First-principles data

compound	space group	system	method	remark	result	experimental value
CuH4VO4	P-1	-	r2SCAN+rVV10	-	hole eff. mass (directional harmonic avg.) 2.071 mₑ; maximum spin magnetic moment on a single atom 1.552 μB	-
CdInAlO4	Imma, No. 74	biaxially strained by +2.4% in the (001) plane, cell otherwise fixed	DFT (PBE)	-	hole eff. mass (directional harmonic avg.) 1.728 mₑ; average in-plane stress (tensile positive) 6.426 GPa	-
SnSiO4	P-3m1	-	r2SCAN meta-GGA	doubtful	hole eff. mass (directional harmonic avg.) 2.347 mₑ	-
hexagonal cadmium(II) telluride	P6_3mc, No. 186	-	DFT (PBEsol)	-	hole eff. mass (directional harmonic avg.) 0.169 mₑ	CdTe (F-43m): hole mass 0.72 mₑ (of the heavy hole)
Sc2InGaO6	P-6m2, No. 187	-	rSCAN	-	hole eff. mass (directional harmonic avg.) 1.287 mₑ	-
InAl3P2As2	Pm	+0.8% biaxial strain in the (001) plane	DFT (PBE)	-	hole eff. mass (directional harmonic avg.) 0.212 mₑ; energy relative to the unstrained structure 1.369 meV per atom; average in-plane stress (tensile positive) 1.173 GPa	-
Cu8O3S	P-42m, No. 111	uniaxially strained by +2% along [110], zero transverse strain	DFT (PBEsol)	-	hole eff. mass (directional harmonic avg.) 0.369 mₑ; uniaxial tensile stress (negative in compression) 2.185 GPa	-
TiCl4	P2/c	-	PBE+D3(BJ)	doubtful	hole eff. mass (directional harmonic avg.) 1.322 mₑ	-
titanium orthosilicate (TiSiO4)	P2, No. 3	P = 5 GPa	DFT (PBEsol)	doubtful	hole eff. mass (directional harmonic avg.) 3.021 mₑ	-
WMoSe4	-	2D sheet	DFT (PBE)	-	hole eff. mass (directional harmonic avg.) 0.531 mₑ	-
hexagonal lanthanum sesquioxide	P-3m1, No. 164	-0.8% equibiaxial strain in (0001)	TPSS	doubtful	hole eff. mass (directional harmonic avg.) 1.684 mₑ	-
Cd3SSe2	R3, No. 146	-	DFT (PBEsol)	-	hole eff. mass (directional harmonic avg.) 0.202 mₑ	-
α-quartz silicon(IV) oxide	-	-	r2SCAN+rVV10	doubtful	hole eff. mass (directional harmonic avg.) 3.485 mₑ	-
tetragonal strontium bismuth tantalum oxide	-	biaxially strained by -3% in the (001) plane, cell otherwise fixed	r2SCAN meta-GGA	-	hole eff. mass (directional harmonic avg.) 1.640 mₑ; energy relative to the unstrained structure 37.21 meV per atom; average in-plane stress (tensile positive) -15.23 GPa	-
hafnium titanate (HfTiO4)	R-3m, No. 166	-	DFT (PBEsol)	-	hole eff. mass (directional harmonic avg.) 0.641 mₑ	-
La4Y2O9	R3	+0.5% biaxial strain in the (0001) plane	DFT (PBE)	doubtful	hole eff. mass (directional harmonic avg.) 2.618 mₑ	-
ScGaAl2O6	Cm	-	DFT (PBE)	doubtful	hole eff. mass (directional harmonic avg.) 3.625 mₑ	-
Sc3In2Al3N8	Cm, No. 8	-	DFT-LDA	-	hole eff. mass (directional harmonic avg.) 0.515 mₑ	-
InGa3Se3S	P3m1, No. 156	-1.2% equibiaxial strain in (0001)	PBE+D3(BJ)	-	hole eff. mass (directional harmonic avg.) 0.271 mₑ; energy relative to the unstrained structure 2.434 meV per atom; average in-plane stress (tensile positive) -1.327 GPa	-
Cd2SSe	P3m1, No. 156	+1.6% equibiaxial strain in (10-10)	DFT (PBE)	-	hole eff. mass (directional harmonic avg.) 0.277 mₑ; energy relative to the unstrained structure 2.723 meV per atom; average in-plane stress (tensile positive) 1.117 GPa	-
Al2NP	Cm	-	PBEsol+D3	doubtful: the gap is so narrow that the bands may be inverted	hole eff. mass (directional harmonic avg.) 0.451 mₑ	-
Pb3HfTi2O9	Cmmm, No. 65	-	optB88-vdW	doubtful	hole eff. mass (directional harmonic avg.) 0.482 mₑ	-
elemental sulfur (S)	P3_221, No. 154	-	DFT-LDA	doubtful: it relaxed to a cell whose proportions differ from the given one's by over 8%	hole eff. mass (directional harmonic avg.) 0.556 mₑ	-
GeSi5N8	Pm	-0.75% biaxial strain in the (001) plane	DFT (PBE)	-	hole eff. mass (directional harmonic avg.) 1.129 mₑ; energy relative to the unstrained structure 1.787 meV per atom; average in-plane stress (tensile positive) -3.335 GPa	-
Ga7AlAs8	Cm, No. 8	-2% equibiaxial strain in (100)	DFT (PBE)	-	hole eff. mass (directional harmonic avg.) 0.079 mₑ; average in-plane stress (tensile positive) -3.179 GPa	-
GaAlN2	Pmn21	+1.5% biaxial strain in the (100) plane	PW91	-	hole eff. mass (directional harmonic avg.) 0.584 mₑ	-
NaMg4LaP4	P2/m, No. 10	-	DFT-LDA	-	hole eff. mass (directional harmonic avg.) 0.357 mₑ	-
W3MoS8	Pmm2, No. 25	-0.5% equibiaxial strain in (010)	GFN1-xTB (tight binding)	-	hole eff. mass (directional harmonic avg.) 0.767 mₑ; energy relative to the unstrained structure 0.601 meV per atom; average in-plane stress (tensile positive) -1.143 GPa	-
Si2GeO6	C222	-1% biaxial strain in the (010) plane	DFT (PBEsol)	doubtful	hole eff. mass (directional harmonic avg.) 2.989 mₑ	-
AgCuCl2	P-4m2, No. 115	-	r2SCAN+D3(BJ)	-	hole eff. mass (directional harmonic avg.) 2.777 mₑ	-
diarsenic triselenide (As2Se3)	-	2D sheet	DFT (PBE)	-	hole eff. mass (directional harmonic avg.) 0.380 mₑ	-
TaNbN2	Imm2, No. 44	-	DFT-LDA	doubtful	hole eff. mass (directional harmonic avg.) 0.775 mₑ	-